First-principles data

rock-salt PbTe
functional: HSE06+D3
calculated least direct gap: 1.03 eV
expt.: smallest direct gap 0.32 eV (rocksalt, 300 K)

cotunnite (PbCl2) (Pnma)
functional: PBE0
calculated band gap: 5.50 eV
expt.: band gap 4.88 eV (orthorhombic, 298 K)

post-perovskite CaIrO3
functional: revTPSS
lattice constant a: 3.180 Å
lattice constant b: 9.743 Å
lattice constant c: 7.307 Å
expt.: a = 3.147, b = 9.863, c = 7.299 Å (post-perovskite, Cmcm setting, quoted from earlier work, on the paper's own axes)

L21 Rh2MnGe
functional: revTPSS
remark: in its own antiferromagnetic order
net magnetic moment: 0.00 μB per atom
expt.: net moment 1.16 μB/atom

europium iridium germanide EuIrGe3 (I4mm)
functional: AM05
remark: in its own antiferromagnetic order
net magnetic moment: 0.00 μB per atom
expt.: saturation moment per atom 1.4 μB (single crystal, in a saturating field, high-field magnetization)

α-NaFeO2-type KBiSe2
functional: MS2
formation energy: -0.82 eV per atom

L12 CrPt3
functional: revPBE
formation energy: -0.27 eV per atom

Ba2YInSe5 (Cmc21)
functional: r2SCAN
formation energy: -1.93 eV per atom

sulvanite-type Cu3NbS4
functional: optB88-vdW
lattice constant a: 5.500 Å
expt.: a = 5.501 Å (powder XRD)

ceria (CeO2) (Fm-3m)
functional: BLYP
isotropic shear modulus: 65.0 GPa
isotropic Young's modulus: 172 GPa
isotropic Poisson's ratio: 0.322
elastic constant C11: 312 GPa
elastic constant C12: 85.1 GPa
elastic constant C13: 85.1 GPa
expt.: shear modulus 82.7 GPa (cubic fluorite, ceramic, ultrasonic shear sound speed and XRD density), Young's modulus 215 GPa (polycrystal, nanoindentation), Poisson's ratio 0.311 (cubic), C11 403 GPa (Brillouin scattering), C12 105 GPa (Brillouin scattering)

BaFeSi4O10 (P4/ncc)
functional: r2SCAN0
lattice constant a: 7.514 Å
lattice constant c: 16.116 Å
expt.: a = 7.495, c = 16.05 Å (gillespite, X-ray diffraction)

filled skutterudite CeFe4P12 (Im-3)
functional: LDA
formation energy: -0.81 eV per atom

layered perovskite Sr2RuO4 (I4/mmm)
functional: r2SCAN+rVV10
spin moment of Ru: 1.07 μB

iridarsenite (IrAs2) (P21/c)
functional: OFR2
formation energy: -0.54 eV per atom

barium indium oxide BaIn2O4 (P2_1/c)
functional: HSE06+D3
calculated least direct gap: 2.91 eV
expt.: band gap 2.8 eV (monoclinic, powder, diffuse reflectance)

gallium tin sulfide Ga4SnS7 (Pc)
functional: BEEF-vdW
formation energy: -0.68 eV per atom

molybdenum bromide MoBr3 (Pmmn)
functional: B3LYP
remark: it relaxed far from the starting structure
calculated least direct gap: 3.25 eV

lead chromium oxide PbCrO4 (P2_1/c)
functional: revPBE+D3
remark: D3 may have made this false
bulk modulus: 32 GPa
expt.: bulk modulus 57 GPa (powder, 295 K, X-ray diffraction in a diamond cell)

Ce8Sb2S15 (I4_1cd)
functional: PBEsol
lattice constant a: 15.367 Å
lattice constant c: 19.372 Å
expt.: a = 15.66, c = 19.68 Å (tetragonal)

kieserite-type FeSO4·H2O
functional: PBE+D3
remark: D3 may have made this false; in its own antiferromagnetic order
net magnetic moment: 0.00 μB per atom

LiNiPO4 (Pnma)
functional: PBE+D3
remark: D3 may have made this false
formation energy: -1.90 eV per atom

phenacite-type Li2MoO4
functional: LAK
volume: 13.4 Å³ per atom
expt.: volume 13.49 Å³/atom (150 K, diffraction)

Ba2YCu3O7 (Pmmm)
functional: rVV10
remark: the same as without the splitting, since it is a metal in rVV10
highest phonon at Γ with LO-TO splitting: 553 cm⁻¹

Cu2MnIn (Fm-3m)
functional: r2SCAN0
volume: 15.3 Å³ per atom
expt.: volume 15.02 Å³/atom (diffraction)

thallium telluride Tl2Te3 (Cc)
functional: vdW-DF-cx
volume: 33.6 Å³ per atom
expt.: volume 32.91 Å³/atom (diffraction)

rock-salt CaS (Fm-3m), with r2SCAN cell and atomic positions
functional: PBEsol
remark: on the structure from r²SCAN, of the electrons alone, at long wavelengths
refractive index: 2.26
birefringence: 0.000

Ge
functional: BLYP
bulk modulus: 47 GPa
expt.: bulk modulus 77 GPa (experimental reference value)

CaZnOS (P6_3mc), with r2SCAN cell and atomic positions
functional: LC-ωPBE
calculated least direct gap: 9.03 eV
expt.: band gap 3.7 eV (experimental value quoted from Sambrook et al. 2007)

demicheleite-(I) (BiSI) (Pnma)
functional: r2SCAN
lattice constant a: 8.775 Å
lattice constant b: 4.200 Å
lattice constant c: 10.686 Å
expt.: a = 8.516, b = 4.176, c = 10.264 Å (powder, 300 K, synchrotron XRD, on the paper's own axes)

scacchite (MnCl2) (R-3m)
functional: vdW-DF-cx
volume: 22.6 Å³ per atom

alpha-KNO3 (Pnma)
functional: PBE0
calculated band gap: 5.91 eV

full-Heusler Fe2MnSi
functional: r2SCAN+rVV10
remark: in its own antiferromagnetic order
net magnetic moment: 0.00 μB per atom
expt.: saturation moment per atom 0.44 μB (L2_1)